Simulation summary

DFT (r2SCAN) predicts that BLiO2 in Pna21, no. 33 has a maximum longitudinal piezoelectric stress coefficient e of 0.54 C m⁻², a largest longitudinal piezoelectric strain constant d33* of 2.1 pC/N, a highest longitudinal piezoelectric g coefficient of 31.4 mV m/N, a maximum shear-mode piezoelectric charge constant among all cuts of 4.0 pC/N, a hydrostatic piezoelectric strain constant of 0.1 pC/N and a maximum longitudinal thickness-mode coupling k_t² of 1.2 %.
r2SCAN+rVV10 predicts that half-Heusler BiPdSc has a crystal density of 8.95 g/cm^3, a formation energy ΔEcp relative to the most competing phases of -140 meV atom⁻¹ and an atomization energy per atom of 4.65 eV/atom.
r2SCAN+U predicts that CdCrF5Ga in Pmmm, no. 47 has a crystal density of 3.71 g/cm^3.
HSEsol gives AuCsTe in Pnma, no. 62 a cell volume per atom of 40 Å^3/atom. Experiment gives AuCsTe (Pmma) a volume of 39.55 Å³/atom (diffraction).
r2SCAN+rVV10 gives IIrTe in P42/mmc, no. 131 a calculated bandgap energy of 0.0 eV.
DFT (r2SCAN) predicts that Ag5Lu2O6 in P-31m, no. 162 has a max. atomic moment of 0.11 Bohr magnetons, a magnetisation μ0M of 0.05 T, a magnitude of the spin polarisation of the Fermi-level density of states of 24 % and an energy gain of the FM state over the most stable alternative spin configuration of 3 meV per magnetic atom.
r2SCAN+rVV10 predicts that Br2K4P2Pd in Ima2, no. 46 has a net magnetization of 0.0 μB/atom.
r2SCAN+D4 predicts that SbF5 in Cc has a cell volume per atom of 14 Å^3/atom.
G₀W₀@HSE06 predicts that NiAs-type MnSe has a spin-conserving Eg^dir (G0W0/HSE06) of 3.18 eV, a CBM exchange splitting (G0W0, HSE06 starting point) of 0.00 eV, a HSE06+G0W0 band gap of 2.69 eV and an energy separation between spin-up and spin-down valence band maxima from one-shot GW on HSE06 of 0.00 eV. Experiment gives MnSe (NaCl type, Fm-3m) a band gap of 2.5 eV.
DD-r2SCANH with spin-orbit coupling gives RbF·H2O in Pnma, no. 62 a calculated bandgap energy of 11.1 eV.
DFT-PBE gives Cs2Hg3I8 in Cm, no. 8 a cell volume per atom of 53 Å^3/atom. When Cs2Hg3I8 (Cm) is measured, the volume is 45.23 Å³/atom (294 K, diffraction).
DFT (r2SCAN) predicts that AlH6Na3 in Fm-3m, no. 225 has an E_f of -0.2 eV/atom. As measured, AlH6Na3 (P21/c) has a formation enthalpy of -238 kJ/mol.